PrOBr (P4/nmm): calculated and measured properties

### Lattice constant c
| source | value | notes |
|---|---|---|
| measured | 7.487 Å | - |
| PBEsol | 8.003 Å | calculated |
| PBE | 9.01 Å | calculated |

### Lattice constant a
| source | value | notes |
|---|---|---|
| measured | 4.071 Å | - |
| measured | 4.067 Å | single crystal, 293 K, single-crystal X-ray diffraction |
| PBE | 3.976 Å | calculated |
| PBEsol | 3.932 Å | calculated |

### Volume
| source | value | notes |
|---|---|---|
| measured | 20.59 Å³/atom | 293 K, diffraction |
| PET-OMat-S (machine-learned potential) | 24.2 Å³/atom | calculated |
| r2SCAN | 21.62 Å³/atom | calculated |
| PBEsol | 20.62 Å³/atom | calculated |
| PBE | 23.74 Å³/atom | calculated |
| r2SCAN+rVV10 | 20.71 Å³/atom | calculated |